Cu3Au-type Ag3In; GGA-PBE; ν_VRH 0.382; v_L (polycrystal) 3.347 km/s; polycrystalline shear wave velocity 1.464 km/s; elastic-constant Debye temperature T_D 184.6 K
cubic barium metastannate [Pm-3m], at the lattice parameters of BaFeO3; GGA-PBEsol; ν_VRH 0.298; v_L (polycrystal) 7.870 km/s; polycrystalline shear wave velocity 4.224 km/s; elastic-constant Debye temperature T_D 617.6 K; vs lab value: unstrained BaSnO3 (Pm-3m): Poisson's ratio 0.221 (polycrystal, 95% dense, ultrasonic pulse-echo), longitudinal speed of sound 6.373 km/s (polycrystal, 95% dense, ultrasonic pulse-echo), transverse speed of sound 3.814 km/s (polycrystal, 95% dense, ultrasonic pulse-echo); unstrained BaSnO3 (cubic, Pm-3m): Debye temperature 522 K (ceramic, from elastic constants)
spinel Sn3N4 [Fd-3m]; DFT-LDA; ν_VRH 0.236; Vickers hardness predicted by an empirical model 17.52 GPa; v_L (polycrystal) 6.616 km/s; polycrystalline shear wave velocity 3.890 km/s; elastic-constant Debye temperature T_D 549.4 K; vs lab value: nanoindentation hardness 13 GPa (polycrystal, load 0.003 N, nanoindentation)
NaCl-type hafnium(IV) carbide; r²SCAN; ν_VRH 0.186; v_L (polycrystal) 6.322 km/s; polycrystalline shear wave velocity 3.928 km/s; elastic-constant Debye temperature T_D 555.5 K; vs lab value: Poisson's ratio 0.18 (298 K), Debye temperature 549 K (calorimetric, per gram-atom of alloy, low-temperature heat capacity)
SrI2 [Fm-3m]; GGA-PBEsol; ν_VRH 0.353; v_L (polycrystal) 2.793 km/s; polycrystalline shear wave velocity 1.332 km/s; elastic-constant Debye temperature T_D 129.1 K
cubic trigermanium tetranitride [I-43d]; GGA-PBEsol; ν_VRH 0.274; Vickers hardness predicted by an empirical model 15.20 GPa; v_L (polycrystal) 7.493 km/s; polycrystalline shear wave velocity 4.178 km/s; elastic-constant Debye temperature T_D 617.8 K; vs lab value: Ge3N4 (Fd-3m): Vickers hardness 25 GPa (load 5 N)
Ag [Fm-3m]; DFT-LDA; ν_VRH 0.369; v_L (polycrystal) 4.066 km/s; polycrystalline shear wave velocity 1.851 km/s; elastic-constant Debye temperature T_D 245.6 K; vs lab value: Poisson's ratio 0.37 (fcc), longitudinal speed of sound 3.6 km/s (approximate), transverse speed of sound 1.59 km/s (polycrystal, 293 K), Debye temperature 225 K (bulk)
cubic technetium(VI) oxide [Pm-3m]; r2SCAN+SOC; ν_VRH 0.273; v_L (polycrystal) 9.314 km/s; polycrystalline shear wave velocity 5.202 km/s; elastic-constant Debye temperature T_D 733.3 K
cubic tin zirconium oxide SnZrO3 [Pm-3m]; RPBE; ν_VRH 0.290; v_L (polycrystal) 6.483 km/s; polycrystalline shear wave velocity 3.524 km/s; elastic-constant Debye temperature T_D 476.5 K
TaMo3C4 [Pm-3m], on the lattice of TaTi3C4; GGA-PBE; ν_VRH 0.284; v_L (polycrystal) 7.602 km/s; polycrystalline shear wave velocity 4.175 km/s; elastic-constant Debye temperature T_D 633.3 K
cubic intermetallic La3Pb [Pm-3m]; DFT-LDA; ν_VRH 0.288; v_L (polycrystal) 3.093 km/s; polycrystalline shear wave velocity 1.689 km/s; elastic-constant Debye temperature T_D 178.7 K
cubic Al4SbP3 [P-43m]; PBE+D3(BJ); ν_VRH 0.270; Vickers hardness predicted by an empirical model 6.280 GPa; v_L (polycrystal) 6.609 km/s; polycrystalline shear wave velocity 3.712 km/s; elastic-constant Debye temperature T_D 437.7 K